{"formula": "SrCaAu2Ga2", "sg": "P-3m1", "xc": "PET-OMAD-S (machine-learned potential)", "V/N [Å3/atom]": 22.5}
{"formula": "Sc4AsTeSe3", "sg": "P1", "case": "P1 order", "xc": "r2SCAN", "V/N [Å3/atom]": 23.6}
{"formula": "Li2SrGeSe4", "sg": "I-42m", "xc": "CHGNet 0.3.0 (machine-learned potential)", "V/N [Å3/atom]": 24.4}
{"formula": "Dy2CuGa", "sg": "P4/mmm", "case": "-2.25% strain applied along the [001] axis", "xc": "SevenNet-l3i5 (machine-learned potential)", "remark": "not the ground state", "V/N [Å3/atom]": 21.7}
{"formula": "RhCo3Al4", "sg": "P4/mmm", "case": "+2.25% strain applied along the [001] axis", "xc": "MACE-MPA-0 (machine-learned potential)", "V/N [Å3/atom]": 12.2}
{"formula": "Sn4CdS4Te", "sg": "I4/m", "xc": "SevenNet-l3i5 (machine-learned potential)", "V/N [Å3/atom]": 25.7}
{"formula": "Ir3Se2Te4", "sg": "C2/m", "case": "-0.75% strain applied along the [100] axis", "xc": "PET-OMat-S (machine-learned potential)", "V/N [Å3/atom]": 23.0}
{"formula": "UIrGa5", "sg": "P4/mmm", "xc": "HSE06", "V/N [Å3/atom]": 17.6, "lab value": "volume 17.96 Å³/atom (diffraction)"}